Simulation summary

[PET-MAD-S 1.6 (machine-learned potential)] GaInO6W [P-31c, #163]: C44 = 64.14 GPa, Poisson's ratio (Voigt–Reuss–Hill average) = 0.319, longitudinal wave velocity of the polycrystalline aggregate = 6.031 km s⁻¹, polycrystalline transverse sound velocity = 3.111 km s⁻¹, Debye temperature derived from elastic moduli = 461.2 K
[r2SCAN+rVV10] CuPtRh6 [C2/m, #12]: near-Fermi-level density of states (DOS, window half-width ≈ 0.2 eV) = 1.192 states/eV per atom
[PBEsol+SOC] HfMn2AsP [P4/nmm] (remark: doubtful: it includes the strain energy of another functional's geometry): energy relative to the ordered P4/mmm structure = 20.68 meV/atom
[SevenNet-l3i5 (machine-learned potential)] Bi3RuTi2O9 [P-3m1]: average volume per atom = 12 Å^3/atom
[DFT-r2SCAN] AuLaTe4Zn2 [P2/m, #10], P = 1 GPa (remark: doubtful: the cell's symmetry or starting geometry may have kept it from a lower structure): average volume per atom = 27 Å^3/atom
[DFT-PBEsol] IrTa4Ti5 [P4/mmm, #123]: crystallographic density D_x = 11.74 g/cm^3, ⟨d_NN⟩ = 2.756 angstrom, length of lattice vector a = 3.138 angstrom, cell parameter along the c axis = 16.60 angstrom, average nearest-neighbor distance at the 8-coordinate Ir site = 2.693 angstrom
[SCAN] MgLi2SiSe4 [I-42m]: formation energy per atom = -1.1 eV/atom
[r2SCAN+rVV10] IrRu6 [R-3m, #166]: average volume per atom = 14 Å^3/atom
[G0W0+BSE] orthorhombic perovskite O3SnSr [Pnma, #62], [001], [010] shear strain component = +5.4%: refractive index at 589 nm including excitonic effects = 2.019
[DFT-HSE06] KLaHfTiO6 [F-43m]: theoretical bandgap = 3.9 eV
[WC] AgBiSe2 [R3m, #160]: theoretical bandgap = 1.0 eV; vs observed: AgBiSe2 (P-3m1): band gap = 0.6 eV (at an unstated temperature)
[SevenNet-l3i5 (machine-learned potential)] Cr3Mo3Sn2 [R-3, #148]: average volume per atom = 15 Å^3/atom
[PET-MAD-S 1.6 (machine-learned potential)] AuSbSn [P213, #198], (001) plane strained biaxially by +3%, remaining dimensions unchanged: strain energy = 24.20 meV/atom, average in-plane normal stress (+ tensile, − compressive) = 4.768 GPa
[DFT-PBEsol] CoNbPtRu [Pmmm, #47], +3% (001) biaxial strain: average volume per atom = 14 Å^3/atom
[DFT-PBEsol] AgF6Rb [R-3, #148]: lowest ω_opt(Γ) (< 0 if imaginary) = 66.36 cm-1
[DFT-PBEsol] AlCuHg2Se4 [Cm, #8], uniaxial strain ε = -1% along [001]: average volume per atom = 25 Å^3/atom
[PBEsol+DMFT] Mn3P [I-4, #82], uniaxial strain ε = +0.8% along [001]: largest local d moment surviving at long times in the paramagnet = 0.728 μ_B, largest unscreened (instantaneous) d-shell local moment = 2.167 μ_B, m*/m_band = 1.791
[WC] AlK2O6Ta [Fm-3m, #225]: near-Fermi-level density of states (DOS, window half-width ≈ 0.2 eV) = 0.605 states/eV per atom
[DFT-PBEsol] MgFeCl6 [R-3], no spin: average volume per atom = 20 Å^3/atom
[PBEsol+U] Sr2YFeO6 [Fm-3m]: net magnetization = 0.3 Bohr magnetons per atom
[DFT-HSE06] Gd4PSnTe2 [Imma, #74], C2/m ordered phase, 62% dissimilar pairs (remark: doubtful: it includes the strain energy of another functional's geometry): formation energy per atom = -1.4 eV/atom
[r2SCAN+rVV10] MoPtSe2Te2 [P-3m1, #164]: average volume per atom = 24 Å^3/atom
[WC] BPt6Ti2 [Fm-3m, #225]: formation energy per atom = -0.6 eV/atom
[DFT-PBEsol] TaVSi [P-62m]: near-Fermi-level density of states (DOS, window half-width ≈ 0.2 eV) = 1.121 states/eV per atom, electron spin polarization in an energy window around E_F = -16.55 %, largest single-site spin moment (m_max) = 0.319 μ_B
[HSE06+D3(BJ)] 6R-Se2Ta, P = 4.5 GPa: near-Fermi-level density of states (DOS, window half-width ≈ 0.2 eV) = 0.402 states/eV per atom
[MACE-MPA-0 (machine-learned potential)] CdCu2O3 [Cmmm, #65]: lowest ω_opt(Γ) (< 0 if imaginary) = -157.3 cm-1
[DFT-r2SCAN] AmBr2 [P21/c, #14] (remark: doubtful): m_h* (harmonic average over directions) = 3.793 m₀
[DFT-PBEsol] MnCo2Ni9 [P4/mmm], at 4 GPa: electron spin polarization in an energy window around E_F = -53.37 %, Voigt–Reuss–Hill shear modulus = 114.3 GPa, Hill Young's modulus E_H = 295.9 GPa, C11 = 332.4 GPa, C12 = 194.5 GPa, C13 = 193.8 GPa
[SCAN] AlLa2Li3Pb4 [P-4m2, #115]: near-Fermi-level density of states (DOS, window half-width ≈ 0.2 eV) = 0.119 states/eV per atom
[N12] Al2FeInRh4 [P4/mmm, #123] (remark: not the ground state): near-Fermi-level density of states (DOS, window half-width ≈ 0.2 eV) = 0.621 states/eV per atom, electron spin polarization in an energy window around E_F = -67.11 %, largest single-site spin moment (m_max) = 2.984 μ_B
[DFT-r2SCAN] Ir4SiGe [Pmn21]: longest Si bond length in the first coordination shell = 2.525 angstrom
[SCAN] InSbTe2 [R3m, #160] (remark: doubtful: it includes the strain energy of another functional's geometry): formation energy per atom = -0.1 eV/atom